HSE06 hybrid DFT gives the GaPdSc(11-20) surface [P-6m2, No. 187] (t_film = 10.9 Å) a WF of 4.35 eV. HSE06 hybrid DFT predicts that a (1 0 0)-oriented surface of avogadrite (KBF4) [Pnma, No. 62] (t_film = 8.6 Å) has a calculated minimum direct band gap of 9.350 eV. HSE06 hybrid DFT predicts that a (100)-oriented film of Pd2V (thickness ~12 Å, Pt replacing the outermost Pd atoms) has a DOS near E_F (about ±0.2 eV) of 0.604 states/eV per atom. r2SCAN meta-GGA predicts that the HfKO3(1 1 0) surface [C2/c, No. 15] (t_film = 7.7 Å) has an electron affinity (EA) of 0.78 eV. SG4 predicts that ordered In0.75Ga0.25Bi [P-43m, No. 215] has a DOS near E_F (about ±0.4 eV) of 0.466 states/eV per atom. r²SCAN+D3(BJ) gives the Y2CF2(11-20) surface [P-3m1, No. 164] (t_film = 5.4 Å) a surface energy σ of 1.92 J m-2. HSE06 hybrid DFT predicts that the Sn2Pb3Se2Te3(11-20) surface [R3m, No. 160] (t_film = 4.4 Å) has a calculated E_gap of 1.71 eV. HISS+SOC gives the ZnAuLaCa(1 1 0) surface [F-43m, No. 216] (t_film = 7.7 Å) a calculated E_gap of 0.00 eV. r²SCAN+SOC gives neutral N on the Al site (next to 4 C) in NbAlCN [P3m1, No. 156] (36-atom cell, chemical potentials of the pure elements) (remark: doubtful: it includes the strain energy of another functional's geometry) a formation enthalpy of 5.73 eV. r²SCAN+rVV10 gives an atomically thin sheet of PtCoSe4 [C2/m, No. 12] (2L) a cleavage energy of 0.67 J m-2. GGA-PBEsol predicts that the CuNiMo(11-20) surface [P-6m2, No. 187] (t_film = 4.1 Å) has a surface energy σ of 2.52 J m-2. DFT-LDA gives the Al2ZnPtCa(1 0 0) surface [I4mm, No. 107] (t_film = 10.3 Å) (remark: doubtful: it includes the strain energy of another functional's geometry) a surface energy σ of 1.47 J m-2. GGA-PBEsol predicts that CrAs2 [Cmc2_1, No. 36] (remark: without LO-TO splitting) has an ω_max(Γ) of 299 cm^-1. GGA-PBEsol predicts that Cu6Ca2P5 [I4/mmm, No. 139] has a DOS near E_F (about ±0.4 eV) of 0.194 states/eV per atom. GGA-PBEsol gives a (100)-oriented film of ZrScMg (thickness ~8 Å, Al replacing the outermost Mg atoms) a DOS near E_F (about ±0.2 eV) of 1.187 states/eV per atom. GGA-PBEsol predicts that Au2PrSi2 [I4/mmm, No. 139] has a volume of 18.5 Å3/atom. Measurements on it find a volume of 18.87 Å³/atom (diffraction).